Computed values

IrO<sub>2</sub> in P4<sub>2</sub>/mnm, +2% uniaxial strain along [110], other dimensions held by DFT (LDA) => DOS near E<sub>F</sub> (about ±0.2 eV) 0.484 states/eV per atom, strain energy E<sub>s</sub> 6.722 meV/atom, uniaxial tensile stress (negative in compression) 10.56 GPa
C54 TiGe<sub>2</sub> in Fddd, -1% uniaxial strain along [001] by DFT-r2SCAN => mean atomic volume 16 Å³/atom; vs experiment: unstrained TiGe2 (Fddd): volume = 15.97 Å³/atom (diffraction)
TlMgInI<sub>2</sub>Br<sub>4</sub> in C2 by DD-r2SCANH => calculated E<sub>gap</sub> 4.1 eV
Sc<sub>2</sub>GaN<sub>3</sub> in Pmmm by PBEsol+SOC => calculated E<sub>gap</sub> 0.5 eV
BaSnO<sub>3</sub> in C2/m, on the lattice of PbSnO3 by DFT-HSE06 => calculated E<sub>gap</sub> 4.1 eV; vs experiment: BaSnO3 (phase not stated): band gap = 2.99 eV (single crystal, 297 K, indirect, undoped, extrapolated absorption edge, optical absorption)
CuAl2AsS2 in I-4m2, on the lattice of CuGa2AsS2 by DFT-HSE06 => calculated E<sub>gap</sub> 2.0 eV
AlB<sub>2</sub>N<sub>3</sub> in Imm2, at 2 GPa by rSCAN => calculated E<sub>g</sub>^dir 3.941 eV
MgAgCu<sub>2</sub> in P4/mmm, on the lattice of MgRhCu2 by DFT-PBEsol => DOS near E<sub>F</sub> (about ±0.2 eV) 0.293 states/eV per atom, avg. Fermi velocity v<sub>F</sub> 10.02 10⁵ m/s, direction-averaged Drude plasma frequency 8.724 eV, ħω_p,ab 8.771 eV, ħω_p,c 8.631 eV, orientation-averaged ρλ product 7.410 10⁻¹⁶ Ω m²